{"compound": "B2 FeRh", "method": "optB88-vdW", "average volume per atom [Å^3/atom]": 13.5, "experiment": "volume 13.41 Å³/atom (diffraction)"}
{"compound": "matlockite (PbFCl)", "space_group": "P4/nmm, no. 129", "system": "(001) biaxial strain, ε = +1.5%", "method": "SevenNet-l3i5 (machine-learned potential)", "average volume per atom [Å^3/atom]": 21.3, "experiment": "unstrained PbFCl (P4/nmm): volume 20.32 Å³/atom (diffraction)"}
{"compound": "Mg2Cd2Se3Te", "space_group": "P3m1, no. 156", "method": "SevenNet-0+D3(BJ) (machine-learned potential)", "average volume per atom [Å^3/atom]": 28.9}
{"compound": "Ca3ZrSn2O9", "space_group": "Cmmm, no. 65", "method": "r2SCAN", "average volume per atom [Å^3/atom]": 13.4}
{"compound": "InAl3P2As2", "space_group": "Pmm2", "system": "at 1.5 GPa", "method": "PBE", "average volume per atom [Å^3/atom]": 23.0}
{"compound": "VWC2", "space_group": "Pmm2, no. 25", "method": "LAK", "average volume per atom [Å^3/atom]": 10.1}
{"compound": "CoNiGeSi", "space_group": "Pmn21", "method": "PBE", "average volume per atom [Å^3/atom]": 12.8}
{"compound": "Zn3InAlO6", "space_group": "R3m, no. 160", "system": "pressure: 6 GPa", "method": "PET-MAD-S 1.6 (machine-learned potential)", "average volume per atom [Å^3/atom]": 11.5}
{"compound": "half-Heusler MnCoSb", "method": "PBEsol", "average volume per atom [Å^3/atom]": 16.2}
{"compound": "Mg7SiN6", "space_group": "Ibam, no. 72", "system": "(001) biaxial strain, ε = -0.8%", "method": "MACE-MPA-0+D3(BJ) (machine-learned potential)", "average volume per atom [Å^3/atom]": 11.0}
{"compound": "TiMo2Al", "space_group": "Fm-3m, no. 225", "method": "PBEsol", "average volume per atom [Å^3/atom]": 15.1}
{"compound": "ScInN2", "space_group": "R-3m", "system": "-2.4% biaxial strain in the (0001) plane", "method": "PET-OMat-S (machine-learned potential)", "average volume per atom [Å^3/atom]": 11.9}
{"compound": "Cd3Ga2O6", "space_group": "R3m", "method": "MACE-MPA-0 (machine-learned potential)", "average volume per atom [Å^3/atom]": 13.8}
{"compound": "Zn2SSe", "space_group": "P6_3mc, no. 186", "method": "Stillinger-Weber (force field)", "average volume per atom [Å^3/atom]": 21.4}
{"compound": "Na2ZnGeO4", "space_group": "P-3m1, no. 164", "method": "PET-OMat-S (machine-learned potential)", "average volume per atom [Å^3/atom]": 13.9, "experiment": "Na2ZnGeO4 (Pc): volume 13.26 Å³/atom (diffraction)"}
{"compound": "Sc3BSn", "space_group": "Pm-3m, no. 221", "method": "LDA", "average volume per atom [Å^3/atom]": 18.8, "experiment": "volume 19.10 Å³/atom (diffraction)"}
{"compound": "Ag5SbS4", "space_group": "Cmc2_1, no. 36", "system": "(010) biaxial strain, ε = +2%", "method": "PET-OMAD-S (machine-learned potential)", "average volume per atom [Å^3/atom]": 20.3, "experiment": "unstrained Ag5SbS4 (Cmc21): volume 21.06 Å³/atom (diffraction)"}
{"compound": "Hf3Nb3Al2C4", "space_group": "P3m1, no. 156", "system": "pressure: 2 GPa", "method": "r2SCAN", "average volume per atom [Å^3/atom]": 14.1}
{"compound": "Pt", "space_group": "Fm-3m", "system": "at 6 GPa", "method": "EAM (force field)", "average volume per atom [Å^3/atom]": 14.8, "experiment": "Pt (Fm-3m) at ambient pressure: volume 15.09 Å³/atom (diffraction)"}
{"compound": "cubic SrTiO3", "space_group": "Pm-3m", "system": "started as Pmmm", "method": "SevenNet-l3i5 (machine-learned potential)", "average volume per atom [Å^3/atom]": 12.3, "experiment": "volume 11.91 Å³/atom (diffraction)"}
{"compound": "ScTaO4", "space_group": "P-4m2, no. 115", "system": "pressure: 4.5 GPa", "method": "MACE-MPA-0 (machine-learned potential)", "average volume per atom [Å^3/atom]": 10.5}
{"compound": "Ta4WTiC6", "space_group": "C2/m, no. 12", "method": "PBE", "average volume per atom [Å^3/atom]": 10.9}
{"compound": "BaSrTi2O6", "space_group": "Pm, no. 6", "system": "(100) biaxial strain, ε = +1.6%", "method": "PBEsol", "average volume per atom [Å^3/atom]": 12.5}
{"compound": "CdCl2", "space_group": "P-4m2, no. 115", "method": "PBE+D3(BJ)", "average volume per atom [Å^3/atom]": 28.6, "experiment": "CdCl2 (R-3m): volume 24.94 Å³/atom (diffraction)"}